Computed values

crystal & space group & system & method & remark & result & experiment \\
\hline
Ta7Co6 & R-3m & (0001) surface & BEEF-vdW, on RPBE's structures & - & ΔE_ads of H* (DFT, BEEF-vdW) -0.88 eV & - \\
AgMnF4 & P21/c & (11-1) surface & r²SCAN+U & - & IP 7.21 eV & - \\
orthorhombic Zr2Au3Al5 & Cmc21 & - & r²SCAN+rVV10 & - & bulk modulus B 132 GPa & - \\
orthorhombic Sc3NiSi3 & Pnma & - & r2SCAN & the magnetic order is undecided & site magnetic moment (max.) 0.07 μ_B; μ_0M 0.03 T; magnitude of the spin polarization at the Fermi level 1 %; energy by which FM order is favored over the best competing order 1 meV per magnetic atom & - \\
monoclinic Mn5O8 & C2/m & (1 0 0) surface plane, on: cation & r²SCAN+U & - & energy of adsorption of H2O at a metal or metalloid ion site -0.96 eV; energy of adsorption of NH3 at a metal or metalloid ion site -1.10 eV; relative energy of adsorption ΔE_ad(H2O) − ΔE_ad(NH3) at a surface metal or metalloid ion 0.13 eV & - \\
tetragonal BaC4O4 & I4/mcm & - & HSE06 & - & calculated E_gap 4.15 eV & - \\
rhombohedral Li4Ta3NbO12 & R3 & - & r²SCAN+rVV10 & - & ΔH_f -2.94 eV atom⁻¹ & - \\
tetragonal CaNi2Ge3 & I4/mmm & - & r2SCAN & - & magnetization M 0.00 μB/atom & - \\
Zr5NiSb3 & P63/mcm & - & r2SCAN & - & elastic shear modulus 69 GPa; modulus of elasticity 174 GPa & - \\
Cs2NpO4 & I4/mmm & neutral O vacancy, O-rich & r²SCAN+U & - & E_form 3.41 eV & - \\
tetragonal ThPb & I41/amd & - & r2SCAN & - & volume per atom 30.8 A^3/atom & volume = 29.15 Å³/atom (diffraction) \\
Sb4Se3S3 & Pmc21 & - & DD-RSH-CAM with spin-orbit coupling & - & calculated DD-RSH-CAM minimum direct gap minus fundamental gap 0.11 eV & - \\
orthorhombic CdSc2O4 & Pnma & - & r2SCAN & - & calculated density 5.41 g/cm3; energy above the convex hull of competing phases 58 meV per atom; cohesive energy of the solid 5.98 eV atom⁻¹ & - \\
hexagonal AlTi4N3 & P63/mmc & (10-10) surface plane & r2SCAN & - & Cl adsorption energy (r2SCAN) -2.237 eV & - \\
orthorhombic Y4IrTe3 & Cmmm & - & r²SCAN+rVV10, with faces that a learned potential relaxed and DFT didn't & - & E_form of a 5 nm particle from MLFF-relaxed slabs not re-relaxed in DFT -1.216 eV atom⁻¹ & - \\
trigonal K2Hf3Se6 & P-31m & - & r2SCAN & - & magnetization M 0.00 μB/atom & - \\
monoclinic Li3TiV2O6 & C2/m & - & r2SCAN & - & site magnetic moment (max.) 1.60 μ_B; μ_0M 0.00 T; magnitude of the spin polarization at the Fermi level 0.00 %; energy by which FM order is favored over the best competing order -90 meV per magnetic atom & - \\
rhombohedral Li2Cd2O3 & R-3m & (01-18) surface plane & r2SCAN & - & surface formation energy 0.81 J/m^2 & - \\
monoclinic Na3CaMnN3 & C2/m & - & r2SCAN & - & volume per atom 17.3 A^3/atom & - \\
tetragonal PdPt8 & I4/mmm & - & r2SCAN & - & elongation of the crystal's equilibrium form 1; flatness of the equilibrium crystal shape 1.02; proportion of the equilibrium particle surface occupied by the dominant facet type 49.5 %; mean specific surface energy of the Wulff polyhedron 1.78 J/m^2; formation energy of a 5 nm nanoparticle 0.208 eV atom⁻¹; equilibrium crystal shape (ECS) sphericity Ψ 0.94 & - \\
tetragonal CaLaAlO4 & I4mm & - & r2SCAN & - & O vacancy formation energy E_vac at the surface 5.46 eV & - \\
Na3ScCl6 & P21/c & - & HSE06 & - & calculated E_gap 5.62 eV & - \\
tetragonal LaSbTe & P4/nmm & (0 0 1) surface plane & r2SCAN & - & surface formation energy 0.32 J/m^2 & - \\
La4Mg & I4/mmm & (001) surface & r2SCAN & - & surface formation energy 0.77 J/m^2 & - \\